First-principles data

Compound & Space group & Case & experiment & Theory & Remark & Result \\
\hline
Co$_2$AlSi$_2$ & P$\bar{3}$m1, No. 164 & Ge dopant on a Co site, substituted fraction x = 1/12 & - & TM & - & density of states within about 0.4 eV of the Fermi energy 0.250 states/eV per atom \\
VHf$_2$TaC$_4$ & R$\bar{3}$m, No. 166 & Nb dopant on a Hf site, substituted fraction x = 1/8 & - & DFT (PBEsol) & - & density of states within about 0.4 eV of the Fermi energy 0.340 states/eV per atom \\
CuInGa4O8 & F-43m & neutral Cu-on-Ga antisite, 28-atom cell & - & hybrid DFT (HSE06) & - & density of states within about 0.4 eV of the Fermi energy 0.109 states/eV per atom; electron spin polarization in an energy window around E$_F$ -71.39 %; net spin magnetic moment per cell 2 Bohr magnetons; maximum site-projected spin moment 0.743 Bohr magnetons \\
D019 Ti$_3$In & - & W dopant on a Ti site, substituted fraction x = 1/18 & - & DFT (r2SCAN) & - & density of states within about 0.4 eV of the Fermi energy 1.098 states/eV per atom \\
Ba$_2$AgB$_2$O$_6$ & C2/m, No. 12 & neutral vacancy on the Ag sublattice, simulation box of 66 atoms & - & vdW-DF-cx & - & density of states within about 0.4 eV of the Fermi energy 0.116 states/eV per atom \\
rhombohedral BaBiO$_3$ & - & Ag dopant on a Bi site (site 1 of 2), 12.5% Ag-doped & - & DFT (PBEsol) & - & density of states within about 0.4 eV of the Fermi energy 0.109 states/eV per atom \\
NbSn$_3$S$_8$ & P3m1, No. 156 & Br dopant on a S site (site 3 of 8), substituted fraction x = 1/24 & - & DFT (LDA) & - & density of states within about 0.4 eV of the Fermi energy 0.293 states/eV per atom \\
V$_4$In$_2$CN & P$\bar{3}$m1, No. 164 & O dopant on a C site, substituted fraction x = 1/4 & - & HSEsol & - & density of states within about 0.4 eV of the Fermi energy 0.527 states/eV per atom \\
Sc$_2$Pt$_3$Sn & P$\bar{3}$m1, No. 164 & Pb dopant on a Sn site, substituted fraction x = 1/6 & - & r2SCAN+SOC & - & density of states within about 0.4 eV of the Fermi energy 0.464 states/eV per atom \\
Pd3Au12In & P4/mmm & neutral Pd vacancy (site 2 of 2), 32-atom cell & - & DFT (PBEsol) & - & density of states within about 0.4 eV of the Fermi energy 0.317 states/eV per atom \\
Li$_2$CaZrAs$_4$ & P4mm, No. 99 & Mg dopant on a Li site, 25% Mg-doped & - & DFT (r2SCAN) & - & density of states within about 0.4 eV of the Fermi energy 0.235 states/eV per atom \\
A15 Mo$_3$Pt & Pm$\bar{3}$n, No. 223 & - & - & optPBE-vdW & - & density of states within about 0.4 eV of the Fermi energy 1.059 states/eV per atom \\
Ca$_3$Pd$_2$In$_3$Ge & P31m, No. 157 & - & - & DFT (r2SCAN) & - & density of states within about 0.4 eV of the Fermi energy 0.382 states/eV per atom \\
ZrV4Mo & F-43m & Nb substituting for V, 1 in 16 & - & hybrid DFT (HSE06) & - & density of states within about 0.4 eV of the Fermi energy 0.849 states/eV per atom \\
Sn$_5$Se$_6$ & C2/m, No. 12 & In dopant on a Sn site (site 3 of 3), 5% In-doped & - & LAK & - & density of states within about 0.4 eV of the Fermi energy 0.348 states/eV per atom \\
LaW$_8$C$_9$ & Cc, No. 9 & intermediate pair & - & DFT (PBEsol) & - & density of states within about 0.4 eV of the Fermi energy 0.367 states/eV per atom; pair binding energy (negative = bound) -0.727 eV \\
Ta$_2$CSeS & P2/m, No. 10 & - & - & DFT (r2SCAN) & - & density of states within about 0.4 eV of the Fermi energy 0.230 states/eV per atom \\
Cs2UI6 & Fm-3m & - & - & PBEsol+U & doubtful & density of states within about 0.4 eV of the Fermi energy 0.467 states/eV per atom; electron spin polarization in an energy window around E$_F$ 100 % \\
Sr$_3$Mg$_4$Y & P4/mmm, No. 123 & neutral vacancy on the Y sublattice, simulation box of 32 atoms & - & DFT (r2SCAN) & - & density of states within about 0.4 eV of the Fermi energy 0.878 states/eV per atom \\
Ag$_6$Cu & I4/mmm, No. 139 & Cd dopant on an Ag site (site 1 of 3), substituted fraction x = 1/30 & - & DFT (PBEsol) & - & density of states within about 0.4 eV of the Fermi energy 0.268 states/eV per atom \\
B20 NiSi & - & Bi dopant on a Ni site, substituted fraction x = 1/16 & - & DFT (PBEsol) & doubtful: the average over energy may be far from the value at the Fermi level itself, and can even change the other way & density of states within about 0.4 eV of the Fermi energy 0.392 states/eV per atom \\
Ni$_2$CuIn$_2$ & P$\bar{3}$m1, No. 164 & Co dopant on a Cu site, substituted fraction x = 1/6 & - & hybrid DFT (HSE06) & - & density of states within about 0.4 eV of the Fermi energy 0.385 states/eV per atom; electron spin polarization in an energy window around E$_F$ -7.59 %; maximum site-projected spin moment 2.151 Bohr magnetons \\
YbVO3 & Pnma & - & ordered moment 1.37 μB (for V, 1.5 K, neutron powder diffraction) & DFT (r2SCAN) & 4f moments left out & density of states within about 0.4 eV of the Fermi energy 0.326 states/eV per atom; electron spin polarization in an energy window around E$_F$ 97.95 %; maximum site-projected spin moment 1.041 Bohr magnetons \\
HfTiGe & P4/nmm, No. 129 & - & - & r2SCAN+SOC & - & density of states within about 0.4 eV of the Fermi energy 0.723 states/eV per atom \\